Simulation summary

According to DFT-r2SCAN, Hf4GaC3 (R-3m) (face: (0 1 5)) has a mean surface energy of the equilibrium shape of 1.88 J/m², a flatness of the equilibrium shape of 1.02, an elongation of the equilibrium shape of 1, a sphericity of the equilibrium shape of 0.84, a formation energy of a 5 nm particle of -0.739 eV per atom and a share of the equilibrium shape on {015} of 4 %.
According to r2SCAN+rVV10, AcO (No. 156) has an energy of formation of -3.00 eV/atom.
At the DFT-r2SCAN level, Cr<sub>2</sub>Ge<sub>3</sub>O<sub>18</sub>Sr<sub>6</sub>W (No. 164) shows a volume of 11.5 Å³/atom.
According to DFT-r2SCAN, a (131)-oriented surface of Au<sub>3</sub>Y (No. 63) has a surface energy of 1.01 J/m2.
At the r2SCAN+U level, KO<sub>12</sub>Pb<sub>2</sub>V<sub>3</sub> (No. 167) shows a volume of 17.4 Å³/atom.
According to DFT-r2SCAN, AlAu<sub>2</sub>InTh (No. 129) has a volume of 21.6 Å³/atom.
At the DFT-r2SCAN level, Ho<sub>5</sub>Ir<sub>4</sub>Si<sub>10</sub> (No. 127) shows a volume of 17.6 Å³/atom.
At the DFT-r2SCAN level, a (102)-oriented surface of OSnTaTi<sub>6</sub> (No. 31) shows a surface energy of 2.00 J/m2.
According to r2SCANh, PbCu16In8B7Se31Cl (P1) has a volume of 21.1 Å³/atom.
At the DFT-HSE06 level, Al<sub>3</sub>H<sub>4</sub>C<sub>2</sub>(PO<sub>4</sub>)<sub>3</sub> (No. 2) shows a volume of 13.6 Å³/atom.
At the r2SCAN+U level, B<sub>2</sub>Fe<sub>3</sub>O<sub>6</sub> (No. 58) shows a largest atomic moment of 3.50 μB, a magnetisation of 0.00 T and a lead of parallel spins over the best other order of -12 meV per magnetic atom.
According to DFT-r2SCAN, RhRu<sub>3</sub>Si<sub>4</sub> (No. 229) has a bulk modulus of 269 GPa.
According to DFT-HSE06, CsHf<sub>6</sub>N<sub>8</sub> (No. 164) has a theoretical band gap of 0.00 eV.
At the r2SCAN+U level, lithium cuprate (No. 71) shows an energy of formation of -1.61 eV/atom. Experiment gives it a formation enthalpy of -780.6 kJ/mol (powder, 298 K, HCl solution calorimetry at room temperature).
At the DFT-r2SCAN level, the (001) surface of La5CTe4 (I4/m) (remark: on (001), N next to La, H to C) shows an energy of NH3's fragments side by side in r2SCAN of -1.93 eV.
At the r2SCAN+rVV10 level, ClMgSbSr (No. 166) shows a shear modulus of 24 GPa and a Young's modulus of 59 GPa.
At the r2SCAN+rVV10 level, Ti3ON3 (Pm-3m) shows a density of 4.76 g/cm³, a cohesive energy of 6.29 eV/atom and a states at Fermi level of 0.372 per eV per atom.
At the DFT-HSE06 level, witherite (BaCO3) (Pnma) shows a theoretical band gap of 6.27 eV.
According to DFT-r2SCAN, the (11-20) surface of RhPdAl2 (R-3m) has a work function of 4.91 eV.
At the r2SCAN+rVV10 level, Hg2In4Sn2SeS11 (C2/m) shows a density of 5.29 g/cm³, an energy above competing phases of 30 meV/atom and a cohesive energy of 3.35 eV/atom.
At the DFT-r2SCAN level, B<sub>2</sub>Nb<sub>2</sub>Tc (No. 127) shows a shear modulus of 193 GPa and a Young's modulus of 472 GPa.
At the r2SCAN+rVV10 level, a (0001)-oriented surface of Li<sub>2</sub>MgSbSe<sub>4</sub>Tl (No. 186) (remark: may be polar) shows a surface energy of 0.44 J/m2.
At the DFT-r2SCAN level, GdMg<sub>5</sub>NaO<sub>12</sub>Sr<sub>5</sub> (No. 11) (remark: the magnetic order is undecided) shows a net moment of 0.29 μB/atom.
At the DFT-r2SCAN level, AlC<sub>3</sub>Ta<sub>2</sub>Ti<sub>2</sub> (No. 166) shows a volume of 12.2 Å³/atom.
According to r2SCAN+rVV10, HfTa<sub>3</sub> (No. 225) has a bulk modulus of 175 GPa.
According to r2SCAN+rVV10, germanium telluride (No. 62) has a volume of 28.3 Å³/atom. In the lab, GeTe (Fm-3m) shows a volume of 27.16 Å³/atom (diffraction).
At the r2SCAN+rVV10 level, a (010)-oriented surface of AgCsTe (No. 2) shows an ionization energy of 3.81 eV.
At the DFT-r2SCAN level, a (001)-oriented surface of BPd<sub>6</sub> (No. 31) (remark: on the B side of (001), C next to Pd, O to B, at a higher saddle than the lowest, with the bond at 1.68 Å) shows a transition-state energy for splitting CO2 in r2SCAN of 0.38 eV.
At the the study of a defect (r2SCAN, against HSE06's band edges, with one trapped carrier's self-interaction removed) level, Se-site As in Al<sub>2</sub>BeCu<sub>2</sub>S<sub>6</sub>Se<sub>4</sub>Zn<sub>5</sub> (No. 5) shows a defect's formation energy in mid-gap, under the growth that favours it of 0.50 eV.
At the revTPSS level, ZrGa (I41/amd) shows a theoretical band gap of 0.00 eV.
At the DFT-r2SCAN level, Al<sub>7</sub>C<sub>7</sub>NaY<sub>2</sub> (No. 187) shows a density of 3.60 g/cm³, an energy above competing phases of 36 meV/atom and a cohesive energy of 5.51 eV/atom.
At the r2SCAN+rVV10 level, Hf<sub>2</sub>S<sub>6</sub>Th (No. 162) shows a volume of 24.9 Å³/atom.